Calculated properties

DFT (PBE) predicts that InGaCdO4 (space group R3m) has a lowest q = 0 optical phonon frequency ν<sub>opt</sub> (minus sign if imaginary) of 64.91 1/cm. PET-OMat-S (machine-learned potential) gives Mn2SeTe (space group Cm) (-1% biaxial strain in the (010) plane) a cell volume per atom of 28.6 Å^3/atom. PBEsol+D3 predicts that ZnSnCl<sub>6</sub> (space group No. 148) (remark: doubtful) has a directionally averaged hole effective mass (harmonic mean) of 0.959 m_0. DFT (PBEsol) predicts that Ti<sub>2</sub>Nb<sub>3</sub>MoN<sub>6</sub> (space group No. 8) (remark: doubtful: it includes the strain energy of another functional's geometry) has a heat of formation of -1.26 eV atom⁻¹. DFT (PBE) predicts that Ba<sub>2</sub>MnReSb<sub>4</sub> (space group No. 119) (+0.75% strain applied along the [110] axis) has a mean lateral strain ε<sub>lat</sub> of -0.182 %. PET-OMat-S (machine-learned potential) predicts that PtNiAl3 (space group P3m1) has an elastic modulus C<sub>44</sub> of 78.97 GPa, a Voigt-Reuss-Hill Poisson ratio ν<sub>VRH</sub> of 0.269, a longitudinal sound speed in the polycrystalline material of 5.726 km s⁻¹, a transverse elastic wave velocity in the polycrystal of 3.217 km s⁻¹ and an elastic Debye temperature θ<sub>D</sub> of 431.2 K. DFT (PBEsol) predicts that YAlO3 (space group R32) (at 2 GPa) has a lowest q = 0 optical phonon frequency ν<sub>opt</sub> (minus sign if imaginary) of 123.4 1/cm, a mean high-frequency relative permittivity of 3.965, a zero-frequency electronic refractive index (directional average) of 1.991 and a linear birefringence (e-ray index minus o-ray index) of -0.082. Experimentally, YAlO3 (Pnma) at ambient pressure has a refractive index of 1.95 (single crystal, at 370 nm, Ce-activated) and a size of the birefringence of 0.017 (single crystal, at 589 nm). Experimentally, YAlO3 (orthorhombic distorted perovskite (Pbnm), Pnma) at ambient pressure has an electronic permittivity of 3.7 (single crystal, along c, 300 K, spectroscopic ellipsometry). DFT (PBE) predicts that antiperovskite Fe<sub>2</sub>Ni<sub>2</sub>N (space group No. 123) (-1.2% biaxial strain parallel to (001)) has a length of lattice vector a of 3.709 angstrom, a lattice parameter c of 3.832 angstrom, a ρ<sub>calc</sub> of 7.660 g/cc, a mean NN distance of 2.020 angstrom, a minimum first-shell distance around Fe of 1.916 angstrom and a longest center-to-vertex distance in the Fe coordination polyhedron of 2.666 angstrom. DFT (PBEsol) predicts that Li<sub>2</sub>La<sub>2</sub>Zr<sub>3</sub>Se<sub>10</sub> (space group No. 139) (P = 4 GPa) has a length of lattice vector a of 5.084 angstrom, a lattice parameter c of 29.32 angstrom, a ρ<sub>calc</sub> of 5.940 g/cc, a mean NN distance of 2.618 angstrom and an average Zr-site bond length (6 nearest neighbors) of 2.595 angstrom. MACE-MPA-0 (machine-learned potential) gives BaSrTa2O6 (space group P4/mmm) (remark: without LO-TO splitting) a highest-frequency Γ mode without LO–TO splitting of 568 1/cm. PET-OMat-S (machine-learned potential) predicts that RhNiAl<sub>2</sub> (space group No. 123) (-2.4% biaxial strain parallel to (001)) has a cell volume per atom of 12.7 Å^3/atom. r2SCAN meta-GGA predicts that Y3GaN4 (space group R-3m) has a heat of formation of -1.49 eV atom⁻¹. revTPSS predicts that ordered In<sub>0.5</sub>Al<sub>0.5</sub>Sb (space group No. 115) ((110) plane strained biaxially by +2%, remaining dimensions unchanged) has an electron effective mass of 0.03 m_0. PBEsol+SOC gives Zr<sub>2</sub>CN (space group No. 123) a computed energy gap of 0.00 eV. DFT (PBE) gives ordered Sn<sub>0.25</sub>Si<sub>0.75</sub> (space group No. 146) (at the lattice parameters of GeSi<sub>3</sub>) a mean NN distance of 2.341 angstrom and an average Sn-site bond length (4 nearest neighbors) of 2.539 angstrom. r2SCAN meta-GGA predicts that Sr<sub>2</sub>ZrRuO<sub>6</sub> (space group No. 87) has an electronic DOS in a window of about ±0.2 eV centered on the Fermi energy of 0.257 states/eV per atom, a spin polarization near the Fermi level of -100 % and a highest spin magnetic moment among all atomic sites of 1.458 μB.